Calculated properties

Cu$_3$Ni$_4$Co$_3$ in P3m1, #156, biaxially strained by -3% in the (0001) plane | PBEsol | density of states within about 0.2 eV of the Fermi energy: 0.896 states/eV per atom | spin polarization near the Fermi level: -54.87 % | max. atomic spin moment m$_s$: 1.666 μB | strain energy per atom: 28.99 meV per atom | mean in-plane stress σ$_∥$ (positive = tensile): -15.57 GPa
cubic TaC | rVV10 | density of states within about 0.2 eV of the Fermi energy: 0.328 states/eV per atom | Fermi velocity averaged over the Fermi surface: 9.303 10⁵ m/s | polycrystalline shear modulus in the Voigt-Reuss-Hill approximation: 205.3 GPa | Hill-averaged Young's modulus: 504.8 GPa | second-order elastic constant C$_{11}$: 684.6 GPa | second-order elastic constant C$_{12}$: 124.5 GPa; vs experimental value: shear modulus 220 GPa (B1, 300 K), Young's modulus 538 GPa (polycrystal, 298 K, C/Ta 0.994, adjusted to zero porosity), C11 595 GPa (B1, single crystal, ultrasonics), C12 150 GPa (B1, single crystal, neutron data)
ordered Ta$_{0.5}$Nb$_{0.5}$Co$_3$ in P4/mmm, #123 | PBEsol | density of states within about 0.2 eV of the Fermi energy: 0.976 states/eV per atom
CoSnH3 in Cmcm, +3% uniaxial strain along [001], other dimensions held | PBE | density of states within about 0.2 eV of the Fermi energy: 0.413 states/eV per atom
W$_2$Ti$_2$C$_3$N in Fmm2, #42 | r2SCAN | density of states within about 0.2 eV of the Fermi energy: 0.513 states/eV per atom | spin polarization near the Fermi level: 9.95 % | max. atomic spin moment m$_s$: 0.401 μB
B1 LaP, biaxially strained by +3% in the (001) plane | PBEsol (remark: doubtful) | density of states within about 0.2 eV of the Fermi energy: 0.101 states/eV per atom
WNbTiN$_3$ in P3m1, #156 | revTPSS | density of states within about 0.2 eV of the Fermi energy: 0.421 states/eV per atom
SnCdS$_3$ in R32, #155, shear strain of +4.5% between the [0001] and [11$\bar{2}$0] directions | PBEsol (remark: doubtful: the k-mesh, or the interpolation on it, may be too coarse) | density of states within about 0.2 eV of the Fermi energy: 0.015 states/eV per atom
Ti$_3$WHfC$_5$ in R3m, #160, uniaxial strain ∥ [0001]: +2% | PBEsol | density of states within about 0.2 eV of the Fermi energy: 0.217 states/eV per atom | strain energy per atom: 5.685 meV per atom | uniaxial stress (+ tensile, − compressive): 8.936 GPa
GeSiCSn in Pmm2, #25 | PBE | density of states within about 0.2 eV of the Fermi energy: 0.293 states/eV per atom
VCuOTe in P4/nmm, #129 | r2SCAN | density of states within about 0.2 eV of the Fermi energy: 0.347 states/eV per atom | spin polarization near the Fermi level: 63.96 % | max. atomic spin moment m$_s$: 2.061 μB
TiHfCr$_2$N$_4$ in P2/m, #10 | revPBE (remark: doubtful) | density of states within about 0.2 eV of the Fermi energy: 0.257 states/eV per atom | spin polarization near the Fermi level: -65.23 % | max. atomic spin moment m$_s$: 2.416 μB
AuCuSn2 in P-3m1, -0.8% biaxial strain in the (10-10) plane | PBE | density of states within about 0.2 eV of the Fermi energy: 0.338 states/eV per atom | Fermi velocity averaged over the Fermi surface: 11.07 10⁵ m/s | strain energy per atom: 0.699 meV per atom | mean in-plane stress σ$_∥$ (positive = tensile): -0.725 GPa
Fe$_2$Pd in Immm, #71 | PBEsol | density of states within about 0.2 eV of the Fermi energy: 0.930 states/eV per atom | Fermi velocity averaged over the Fermi surface: 3.239 10⁵ m/s | spin polarization near the Fermi level: -68.98 % | max. atomic spin moment m$_s$: 2.735 μB
TiWTa in P3m1, #156 | PBEsol | density of states within about 0.2 eV of the Fermi energy: 1.305 states/eV per atom | Fermi velocity averaged over the Fermi surface: 2.943 10⁵ m/s
NiFe in Pm-3m | LAK | density of states within about 0.2 eV of the Fermi energy: 1.427 states/eV per atom | spin polarization near the Fermi level: -79.76 % | max. atomic spin moment m$_s$: 3.238 μB; vs experimental value: NiFe (alloy, Fm-3m): ordered moment 2.6 μB (for Fe, neutron diffuse scattering)
ZnSiN2 in P-6m2, on the lattice of ZnGeN2 | LAK | density of states within about 0.2 eV of the Fermi energy: 0.320 states/eV per atom | Fermi velocity averaged over the Fermi surface: 4.071 10⁵ m/s
fcc Ir | PW91 | density of states within about 0.2 eV of the Fermi energy: 0.943 states/eV per atom | Fermi velocity averaged over the Fermi surface: 7.739 10⁵ m/s
InHf$_2$C in P6$_3$/mmc, #194, same cell size and shape as Nb$_2$InC | LAK | density of states within about 0.2 eV of the Fermi energy: 0.236 states/eV per atom
RhO$_2$, free-standing 2D crystal, -2% in-plane biaxial strain | PBE | density of states within about 0.2 eV of the Fermi energy: 1.007 states/eV per atom | strain energy per atom: 13.04 meV per atom | average in-plane stress (tensile positive): -3.843 N/m
TaVC$_2$ in R$\bar{3}$m, #166, uniaxial strain ∥ [0001]: +2.25% | PBEsol | density of states within about 0.2 eV of the Fermi energy: 0.406 states/eV per atom | Fermi velocity averaged over the Fermi surface: 4.937 10⁵ m/s | strain energy per atom: 7.148 meV per atom | uniaxial stress (+ tensile, − compressive): 10.73 GPa
Tl2OsBr6 in Fm-3m, on the lattice of K2OsBr6 | PBEsol | density of states within about 0.2 eV of the Fermi energy: 0.508 states/eV per atom | spin polarization near the Fermi level: -94.76 % | max. atomic spin moment m$_s$: 1.119 μB
CeTl$_3$F$_6$ in Fm$\bar{3}$m, #225 | PBEsol (remark: doubtful) | density of states within about 0.2 eV of the Fermi energy: 0.477 states/eV per atom | spin polarization near the Fermi level: 60.80 %
Pb$_2$CoTeO$_6$ in Fm$\bar{3}$m, #225 | revPBE (remark: not the ground state) | density of states within about 0.2 eV of the Fermi energy: 0.720 states/eV per atom | spin polarization near the Fermi level: -98.01 % | max. atomic spin moment m$_s$: 2.541 μB; vs experimental value: Pb2CoTeO6 (monoclinic ordered double perovskite, P21/c): ordered moment 2.43 μB (for Co, 5 K, neutron powder diffraction)